Calculated properties

Crystal, Symmetry, Functional, Calculated bandgap [eV], lab value
ilmenite sodium antimonate, -, HSE06, 4.8, band gap = 3.6 eV (ilmenite)
monoclinic CuHg2Be2InTe6, C2, HSE06, 1.5, -
Cs2Ba2SrO4, R3m, r2SCAN+rVV10, 1.9, -
cubic ZrCuSb, F-43m, r2SCAN, 0.0, -
tetragonal Hf9Pd4Au, P4/mmm, r2SCAN, 0.0, -
rhombohedral Li3YPt2In2, R3m, PBEsol, 0.0, -
YSGG (YSGG), -, HSE06, 5.5, -
trigonal ZnGeN2 (zinc germanium nitride), P3m1, HSE06, 2.7, "ZnGeN2 (orthorhombic, Pna21): band gap = 3.3 eV (direct)"
triclinic BaZn3(NH2)3F5, P1, r2SCAN, 3.8, -
tetragonal LiMg4GaF12, I4_1md, r2SCAN, 7.0, -
Ag2Al, Cmcm, r2SCAN, 0.0, -
monoclinic Na3SbO, C2/m, HSE06, 1.5, -
monoclinic Na5TlCo2Hf2V6O24, C2, HSE06, 3.6, -
monoclinic BeAl14SiC12, Cm, SCAN, 1.4, -
hexagonal CaHfN2, P6_3/mmc, HSE06, 1.7, -
tetragonal Be4PaN4, I4/m, HSE06, 0.5, -
rhombohedral Sr2CaB2N4, R-3m, DD-r2SCANH with spin-orbit coupling, 4.2, -
orthorhombic CsZr12Si12Sb8Te4, Fmmm, r2SCAN+rVV10, 0.0, -
Sr3Ca(O2)4, P4/mmm, HSE06, 4.7, -
tetragonal WPtAg, P4/nmm, PBEsol, 0.0, -
low-temperature 4H-strontium manganite, -, r2SCAN+U, 2.4, "SrMnO3 (4H hexagonal perovskite, P63/mmc): band gap = 2.5 eV (film, UV-Vis transmission)"
tetragonal KCaReO5, P4/nmm, HSE06, 3.3, -
PbMg8Si7F48, R-3, HSE06, 6.3, -
GaAlSb2, I-42d, an optimally tuned hybrid with spin-orbit coupling, 1.2, -
B2AsP, P-4m2, HSE06, 1.8, -
tetragonal Nb7PdSe, P4/nmm, rev-vdW-DF2, 0.0, -
Ru15Os16IrSi32, Im-3m, r2SCAN, 0.0, -
tetragonal VW2O6, P4_2/mnm, r2SCAN, 0.0, -
LiCa4B3N6, Im-3m, HSE06, 3.4, -
monoclinic Na5In2Ga3O10, C2/m, r2SCAN, 3.3, -
orthorhombic La2Zr2O5SeS, Cmcm, HSE06, 2.9, -
monoclinic Ta2Ga5Al, P2_1, HSE06, 0.0, -